crystal; symmetry; system; functional; remark; result; measured
BFe5Si2; I4/mcm, no. 140; -; GGA-PBEsol; -; "density 7.17 g/cm³; energy above competing phases 56 meV/atom; states at Fermi level 0.94 per eV per atom"; -
diopside-type CaGe2MgO6; -; -; a search for surface states (r2SCAN); may differ on a face or cut of like energy; "calculated reach of empty surface states into the gap 0.00 eV; calculated reach of filled surface states into the gap 0.31 eV; calculated part of the gap that surface states fill 0.31 eV"; -
Au2S; Pn-3m; -; r²SCAN; -; "density 9.62 g/cm³; energy above competing phases -28 meV/atom; cohesive energy 3.38 eV/atom"; density = 11 g/cm³ (cubic, 298 K)
Ca24HgMg7O32; Fmmm, no. 69; -; r2SCAN0; -; calculated band gap 5.2 eV; -
stannite Cu2GeS4Zn; I-42m, no. 121; -; HSE; -; net moment 0.0 μB per atom; -
Fe9Co7; Pm-3m; -; GGA-PBEsol; -; "density 8.64 g/cm³; energy above competing phases -1 meV/atom; states at Fermi level 0.60 per eV per atom"; -
Ni4Be3Ge; P4/mmm; (112) surface, no spin; r2SCAN+rVV10; -; surface energy 2.0 J/m²; -
CoGa3Lu2; P-3m1, no. 164; (0001) slab; r²SCAN; -; surface energy 1.5 J/m²; -
O3SnZr; R-3, no. 148; Cu interstitial defect (Cu_i); r2SCAN+rVV10, against HSE06's band edges; -; "defect's donor level, below the conduction-band bottom 1.02 eV; defect's acceptor level, above the valence-band top 1.92 eV; defect's deepest level, from the nearer band edge 1.02 eV"; -
Sr2ZnS3; Pnma; -; GGA-PBEsol; -; "shear modulus 32 GPa; Young's modulus 80 GPa"; -
orthorhombic FeSi2; -; -; r²SCAN; -; "elongation of the equilibrium shape 1.03; flatness of the equilibrium shape 1.04; share of the equilibrium shape on its main form of face 35 %; mean surface energy of the equilibrium shape 2.047 J/m²; formation energy of a 5 nm particle -0.079 eV per atom; sphericity of the equilibrium shape 0.91"; -
Sn5Se7; P21/m; (10-1) surface; r²SCAN; -; surface energy 0.1 J/m²; -
AsBe2Ge2P3; C2, no. 5; H interstitial defect (H_i); the study of a defect in DD-RSH-CAM (with r2SCAN's lattice and size correction); -; "defect's acceptor level by DD-RSH-CAM, above the valence-band top 1.22 eV; defect's deepest level by DD-RSH-CAM, from the nearer band edge 0.33 eV; interstitial hydrogen's donor level below the conduction-band bottom, by DD-RSH-CAM 0.33 eV; formation energy of interstitial H⁺ at the valence-band top, from H2 gas, by DD-RSH-CAM 1.05 eV"; -
Li2NiSiO4; Pmn21; -; r2SCAN+U; -; "density 3.42 g/cm³; energy above competing phases 34 meV/atom"; -
Ta3Si; P42/n; (101) surface; r2SCAN+rVV10; -; work function 4.4 eV; -
BrN2Nd3Se; Pnma, no. 62; (100) slab; r2SCAN+D4; 4f levels left out; ionization potential 3.6 eV; -
Hg2STe; R3m, no. 160; (11-20) slab; r²SCAN; on (11−20), next to Hg and S; "barrier to splitting gaseous H2 in r2SCAN 0.872 eV; energy of H2's fragments side by side in r2SCAN 0.27 eV; transition-state energy for splitting H2 in r2SCAN 0.87 eV"; -
scheelite-type BaO4W; -; -; B3LYP; -; net moment 0.0 μB per atom; -
BrPd; R-3m, no. 166; -; r2SCAN+rVV10; -; states at Fermi level 0.432 per eV per atom; -
AgBaH4Na; P3m1, no. 156; -; r²SCAN; -; "density 4.16 g/cm³; energy above competing phases 36 meV/atom; cohesive energy 2.51 eV/atom"; -
K6CdO4; P63mc; N on O's site; the study of a defect (r2SCAN+rVV10, against HSE06's band edges); -; defect's formation energy in mid-gap, under the growth that favours it 2.64 eV; -
Ge2STe; Pmc2_1, no. 26; -; HSE; -; calculated band gap 1.1 eV; -
S3SbSc4; R-3m, no. 166; -; r2SCAN+rVV10; -; net moment 0.0 μB per atom; -
Cu8Sn3WSe4S8; Cm; -; r²SCAN; -; "density 5.43 g/cm³; energy above competing phases 104 meV/atom; cohesive energy 3.79 eV/atom"; -
CsPrSe2; R-3m, no. 166; Cl interstitial defect (Cl_i); the study of a defect in HSE06 (with r2SCAN+rVV10's lattice and size correction); 4f levels left out; "defect's donor level by HSE06, below the conduction-band bottom 1.59 eV; defect's acceptor level by HSE06, above the valence-band top 1.03 eV; defect's deepest level by HSE06, from the nearer band edge 1.03 eV"; -
cubic perovskite CaCsF3; Pm-3m, no. 221; -; a hybrid's calculation of manganese's light (HSE06 ΔSCF on r2SCAN+U's structure, scaled to measurement); -; energy of Mn²⁺'s emission 2.315 eV; -
Ca7O2Pb3; Cmmm, no. 65; (010) slab; r²SCAN; -; surface energy 0.5 J/m²; -
SrLaFeSnO6; Pc; neutral O vacancy, O-rich; r2SCAN+U; -; defect formation energy 4.9 eV; -
Sc2SnO5; C2/c; -; HSE; -; calculated band gap 5.1 eV; -
Cu2MoO4; P-1, no. 2; -; r²SCAN; -; "shear modulus 20 GPa; Young's modulus 52 GPa"; -
In31Se16Sn16V; P2, no. 3; -; r2SCAN+rVV10; -; "density 5.44 g/cm³; energy above competing phases 81 meV/atom; cohesive energy 3.17 eV/atom; states at Fermi level 0.00 per eV per atom"; -
Cd(C4H3O2N2)Cl·H2O; P21/c; -; derived from HSE06, and from the study of self-trapping (r2SCAN+rVV10, with the carrier's self-interaction removed), with any spin-orbit correction; -; calculated band gap, with any spin-orbit shift, less the depth of the self-trapped hole's level 4.15 eV; -